{"compound": "BaIBr", "space_group": "Pnma", "lab value": "optical gap = 5.35 eV (exciton peak in VUV luminescence excitation spectrum)", "method": "HSE06", "computed minimum vertical gap between the valence and conduction bands [eV]": 4.44}
{"compound": "Mg3H(BH4)5", "space_group": "Cc", "method": "r2SCAN", "volume per atom [Å^3/atom]": 9.8}
{"compound": "TiBe2C2", "space_group": "P-3m1", "method": "r2SCAN", "volume per atom [Å^3/atom]": 8.1}
{"compound": "SbSO2F5", "space_group": "Cc", "method": "r2SCAN+D4", "magnetic moment per atom [Bohr magnetons per atom]": 0.00}
{"compound": "Rb2CaO2", "space_group": "Ibam", "method": "r2SCAN+rVV10", "crystal density [g/cm^3]": 3.72, "energy relative to the most stable decomposition products [meV/atom]": 75, "cohesive energy E_c [eV/atom]": 3.83}
{"compound": "K3Fe2Cl9", "space_group": "P-3m1", "method": "r2SCAN+U+rVV10", "crystal density [g/cm^3]": 2.66, "energy relative to the most stable decomposition products [meV/atom]": -3}
{"compound": "LiCo2AlO4", "space_group": "P-42m", "method": "r2SCAN+U", "maximum magnetic moment on an individual atom [μ_B]": 2.46, "saturation magnetisation μ_0M_s [T]": 0.00, "lowest energy among non-FM spin configurations, referenced to FM [meV per magnetic atom]": -48}
{"compound": "RbFe4Ni3As2", "space_group": "R-3m", "method": "r2SCAN", "enthalpy of formation [eV/atom]": -0.20}
{"compound": "Nd2MgO2Se2", "space_group": "P42/nmc", "method": "PBE", "enthalpy of formation [eV/atom]": -2.46}
{"compound": "KMn2O(BO3)", "space_group": "C2", "method": "r2SCAN+U", "enthalpy of formation [eV/atom]": -2.15}
{"compound": "YOsIrSi", "space_group": "F-43m", "method": "r2SCAN+rVV10", "modulus of elasticity in shear [GPa]": 65, "modulus of elasticity [GPa]": 175}
{"compound": "Ba2Pd4Ag3In3", "space_group": "Pmm2", "method": "r2SCAN", "compression modulus [GPa]": 72}